{"formula": "K₂PtF₆", "sg": "Fm3̄m, cubic", "xc": "G0W0 from r²SCAN", "minimum direct band gap E_g (G0W0 on r2SCAN) [eV]": 7.21, "E_g,dir − E_g (G0W0 on r2SCAN) [eV]": 0.00}
{"formula": "NiAs-type MgTe", "sg": "P6₃/mmc, hexagonal", "case": "start: r²SCAN", "xc": "G0W0 from r²SCAN", "minimum direct band gap E_g (G0W0 on r2SCAN) [eV]": 3.38, "E_g,dir − E_g (G0W0 on r2SCAN) [eV]": 1.30, "experimental value": "MgTe (F-43m): band gap = 3.6 eV"}
{"formula": "NaTaF6", "sg": "R-3", "xc": "G0W0 from r²SCAN", "minimum direct band gap E_g (G0W0 on r2SCAN) [eV]": 11.79, "E_g,dir − E_g (G0W0 on r2SCAN) [eV]": 0.00}
{"formula": "ZrSiO₄", "sg": "I4₁/amd, tetragonal", "xc": "G0W0 from r²SCAN", "minimum direct band gap E_g (G0W0 on r2SCAN) [eV]": 7.59, "E_g,dir − E_g (G0W0 on r2SCAN) [eV]": 0.28}
{"formula": "Sr₂Ca₉O₁₁", "sg": "C2/m, monoclinic", "case": "start: r²SCAN", "xc": "G0W0 from r²SCAN", "minimum direct band gap E_g (G0W0 on r2SCAN) [eV]": 6.50, "E_g,dir − E_g (G0W0 on r2SCAN) [eV]": 0.25}
{"formula": "RbLuO₂", "sg": "R3̄m, rhombohedral", "xc": "G0W0 from r²SCAN", "minimum direct band gap E_g (G0W0 on r2SCAN) [eV]": 5.87, "E_g,dir − E_g (G0W0 on r2SCAN) [eV]": 0.05}
{"formula": "K₂NiF₆", "sg": "Fm3̄m, cubic", "case": "start: r²SCAN", "xc": "G0W0 from r²SCAN", "minimum direct band gap E_g (G0W0 on r2SCAN) [eV]": 5.88, "E_g,dir − E_g (G0W0 on r2SCAN) [eV]": 0.02}
{"formula": "xenotime YPO₄", "sg": "I4₁/amd, tetragonal", "xc": "G0W0 from r²SCAN", "minimum direct band gap E_g (G0W0 on r2SCAN) [eV]": 9.29, "E_g,dir − E_g (G0W0 on r2SCAN) [eV]": 0.04, "experimental value": "optical gap = 8.55 eV (powder, 7 K, exciton peak in VUV luminescence excitation spectrum)"}
{"formula": "Rb2Na3AlO4", "sg": "C2", "case": "start: r²SCAN", "xc": "G0W0 from r²SCAN", "minimum direct band gap E_g (G0W0 on r2SCAN) [eV]": 5.36, "E_g,dir − E_g (G0W0 on r2SCAN) [eV]": 0.00}
{"formula": "AlO(OH)", "sg": "Cmc2₁, orthorhombic", "xc": "G0W0 from r²SCAN", "minimum direct band gap E_g (G0W0 on r2SCAN) [eV]": 8.93, "E_g,dir − E_g (G0W0 on r2SCAN) [eV]": 0.00}
{"formula": "Ca₂BiF", "sg": "P2₁/c, monoclinic", "case": "start: r²SCAN", "xc": "G0W0 from r²SCAN", "minimum direct band gap E_g (G0W0 on r2SCAN) [eV]": 2.01, "E_g,dir − E_g (G0W0 on r2SCAN) [eV]": 0.00}
{"formula": "NaSbAsF7", "sg": "P1", "xc": "G0W0 from r²SCAN", "minimum direct band gap E_g (G0W0 on r2SCAN) [eV]": 8.21, "E_g,dir − E_g (G0W0 on r2SCAN) [eV]": 0.32}
{"formula": "Cs₂LiAlCl₆", "sg": "P3̄m1, trigonal", "case": "start: r²SCAN", "xc": "G0W0 from r²SCAN", "minimum direct band gap E_g (G0W0 on r2SCAN) [eV]": 8.10, "E_g,dir − E_g (G0W0 on r2SCAN) [eV]": 0.00}
{"formula": "LiAlO₂", "sg": "R3̄m, rhombohedral", "xc": "G0W0 from r²SCAN", "minimum direct band gap E_g (G0W0 on r2SCAN) [eV]": 9.78, "E_g,dir − E_g (G0W0 on r2SCAN) [eV]": 0.00}
{"formula": "BaSc₂Se₄", "sg": "Pnma, orthorhombic", "case": "start: r²SCAN", "xc": "G0W0 from r²SCAN", "minimum direct band gap E_g (G0W0 on r2SCAN) [eV]": 2.28, "E_g,dir − E_g (G0W0 on r2SCAN) [eV]": 0.00}
{"formula": "CdAl₂Se₄", "sg": "I4̄2m, tetragonal", "xc": "G0W0 from r²SCAN", "minimum direct band gap E_g (G0W0 on r2SCAN) [eV]": 3.35, "E_g,dir − E_g (G0W0 on r2SCAN) [eV]": 0.03, "experimental value": "CdAl2Se4 (I-4): band gap = 3.08 eV (13 K, optical energy gap)"}